Simulation summary

Compound; Space group; Functional; Volume [Å³/atom]; lab value
Ti2Ta2Nb5; P-1, no. 2; r²SCAN; 17.8; -
In2SnTe; I-42d, no. 122; r2SCAN+rVV10; 35.9; -
CaLaAgSn; F-43m; r²SCAN; 28.2; -
RbMnI3; P-1, no. 2; r2SCAN+U+rVV10; 43.6; -
Rh4Ir5; Immm, no. 71; r²SCAN; 14.0; -
Sc4CoPd3; P4/mmm; r²SCAN; 17.3; -
Rb2PdVS4; Fddd, no. 70; r2SCAN+rVV10; 26.1; -
BaPdSb2; Cmcm, no. 63; r2SCAN+rVV10; 28.0; -
Fe2CoGe; P4/mmm, no. 123; r²SCAN; 12.2; -
Cs2TiI2Br4; I4/mmm, no. 139; r2SCAN+rVV10; 36.2; -
Y5Rh2Te2; Cmce, no. 64; r2SCAN+rVV10; 25.8; -
C11H10N2O2; P21, no. 4; r2SCAN+rVV10; 9.1; -
La4SiTe3; I4/mmm; r2SCAN+rVV10; 33.0; -
Sc2FePt9; P4/mmm, no. 123; r²SCAN; 15.4; -
YPS4; P21/c; r2SCAN+rVV10; 23.7; YPS4 (I41/acd): volume 22.47 Å³/atom (diffraction)
Ta2WO6; P42/mnm, no. 136; r2SCAN+U; 11.9; -
Cs2Sn2Sb2Te; C2/m, no. 12; r2SCAN+rVV10; 43.7; -
Mg2FeNbO6; R3; r2SCAN+U; 10.6; -
ordered Ba0.5Sr0.5S; P4/mmm, no. 123; r2SCAN+rVV10; 30.1; -
La4GeAs2Te; P2/m, no. 10; r2SCAN+rVV10; 30.8; -
C15H15NO3; P21, no. 4; r2SCAN+rVV10; 8.9; -
Rb2Ag2ThSe4; C2/m, no. 12; r2SCAN+rVV10; 28.6; -
ScMg2Rh; P4mm, no. 99; r²SCAN; 19.4; -
In3ThCl7; Cm, no. 8; r2SCAN+rVV10; 31.1; -